DFT results

Au2In2Sb [P-3m1], -3% uniaxial strain along [11-20]
functional: hybrid DFT (HSE06)
calculated band gap: 0.00 eV

silver metavanadate [R3̄]
functional: DFT (r2SCAN)
density: 5.787 g/cm³
mean distance to the nearest neighbour: 1.862 Å
lattice constant a: 5.025 Å
lattice constant c: 16.28 Å
mean distance from Ag to its 6 nearest neighbours: 2.428 Å
measured: AgVO3 (orthorhombic): density = 5200 kg/m³

BaAs₂InS₄ [I222], keeping the BaAu₂InS₄ lattice
functional: WC
density of states within about 0.2 eV of the Fermi level: 0.268 states/eV per atom

Ga₂Al₃O₈ [C2/m], +1% isotropic strain within the (010) plane
functional: TASK
density of states within about 0.4 eV of the Fermi level: 0.399 states/eV per atom

Al₄P₃N [P4̄3m]
functional: GFN1-xTB (tight binding)
transverse speed of sound in a polycrystal: 3.964 km/s
elastic Debye temperature: 491.7 K

AlB₂As₃ [P3m1]
functional: rMS-RPBEl
calculated smallest direct gap: 1.035 eV

LaCoH₆ [R3̄m], -1% isotropic strain within the (0001) plane
functional: PET-OMat-S (machine-learned potential)
volume: 8.3 Å³ per atom

Mg3HfPd4 [P4/mmm]
functional: hybrid DFT (HSE06)
calculated band gap: 0.00 eV

Cu₄S₃O [I4̄2m], P = 5 GPa
functional: DFT-PBEsol
lowest optical phonon at the zone centre (negative if imaginary): 78.92 cm⁻¹

cubic perovskite cesium calcium chloride [Pm3̄m]
functional: DFT-PBEsol
bulk modulus: 27 GPa
measured: bulk modulus = 25.3 GPa (cubic perovskite, 290 K, high-pressure neutron powder diffraction)

Zr₃NbPd₂ [P4/mmm]
functional: r2SCAN-L
energy of formation: -0.36 eV per atom

MnIr2 [Cmmm], +2.4% uniaxial strain along [010]
functional: DFT-PBEsol
density of states within about 0.2 eV of the Fermi level: 0.977 states/eV per atom
spin polarisation near the Fermi level: 27.65 %
largest spin moment on one atom: 2.496 μB
energy relative to the unstrained cell: 5.711 meV/atom

Mg₃Ni₂Cu [Cmmm]
functional: DFT-PBEsol
shear modulus (Hill average): 29.21 GPa
Young's modulus (Hill average): 79.11 GPa
Poisson's ratio (Hill average): 0.354
longitudinal speed of sound in a polycrystal: 5.090 km/s
transverse speed of sound in a polycrystal: 2.420 km/s
elastic Debye temperature: 335.6 K

La₄PAsBiSb [P2/m]
functional: hybrid DFT (HSE06)
lowest optical phonon at the zone centre (negative if imaginary): 63.49 cm⁻¹

HfSeH₂ [Pmn2₁], under uniaxial strain of +2% in the [100] direction, other dimensions fixed
functional: hybrid DFT (HSE06)
calculated smallest direct gap: 0.772 eV
energy relative to the unstrained cell: 3.297 meV/atom
uniaxial stress, positive in tension: 4.587 GPa

In4AlN2Sb3 [R3m]
functional: DFT (LDA)
volume: 24.3 Å³ per atom

Ca₃CoC₄ [C2/m], -1% isotropic strain within the (100) plane
functional: hybrid DFT (HSE06)
density of states within about 0.2 eV of the Fermi level: 0.216 states/eV per atom

WO3 [P-421m], -1.5% biaxial strain in the (001) plane
functional: DFT (r2SCAN)
volume: 13.8 Å³ per atom
measured: unstrained WO3 (P21/c): volume = 13.24 Å³/atom (diffraction)

ordered W₀.₅Mo₀.₅Ge₂ [P4/mmm]
functional: DFT (LDA)
density of states within about 0.4 eV of the Fermi level: 0.269 states/eV per atom

ordered SrBr₀.₇₅Cl₁.₂₅ [Pm], +5.4% [100]/[010] shear strain
functional: DFT-PBEsol
calculated band gap: 4.90 eV

Mg₂GaAsN₄ [Pmn2₁]
functional: DFT-PBEsol
mean electron mass: 0.22 electron masses

KRbCu₂ZrTe₄ [P2]
functional: hybrid DFT (HSE06)
calculated band gap: 1.94 eV

Cd₄Zn₂Se₂TeS₃ [P1]
functional: DFT-PBEsol
mean electron mass: 0.10 electron masses

LiCu₆In [P6̄m2]
functional: PET-OMAD-S (machine-learned potential)
energy of formation: 0.00 eV per atom

ZrSi2C3 [Imm2]
functional: PET-OMAD-S (machine-learned potential)
shear modulus (Hill average): 84.54 GPa
Young's modulus (Hill average): 219.7 GPa
Poisson's ratio (Hill average): 0.299
longitudinal speed of sound in a polycrystal: 8.377 km/s
transverse speed of sound in a polycrystal: 4.485 km/s
elastic Debye temperature: 650.0 K

ZrNb₃ [Fm3̄m]
functional: OFR2
volume: 18.6 Å³ per atom

KLiS [P4/nmm], keeping the RbLiS lattice
functional: PBE0@PBE
calculated band gap: 4.53 eV

PbCd₃Se₂Te₂ [Amm2]
functional: DFT (LDA)
energy of formation: -0.37 eV per atom

hexagonal chromium disilicide, -3% isotropic strain within the (0001) plane
functional: hybrid DFT (HSE06)
remark: without LO-TO splitting
top optical phonon: 538 cm⁻¹
measured: unstrained CrSi2 (P6422): highest zone-centre phonon = 456 cm⁻¹ (single crystal, 295 K, circularly polarised Raman)

RbZnGaBr₆ [P312]
functional: hybrid DFT (HSE06)
calculated smallest direct gap: 3.759 eV
shear modulus (Hill average): 6.47 GPa
Young's modulus (Hill average): 17.11 GPa
elastic constant C11: 35.82 GPa
elastic constant C12: 17.24 GPa
elastic constant C13: 8.95 GPa

Cs₂RbRhF₆ [R3̄], +2.25% [112̄0]/[0001] shear strain
functional: PET-MAD-S 1.6 (machine-learned potential)
remark: doubtful
energy relative to the unstrained cell: 0.774 meV/atom
shear stress: 0.552 GPa

rhombohedral nickel carbide
functional: DFT-PBEsol
density of states within about 0.4 eV of the Fermi level: 0.617 states/eV per atom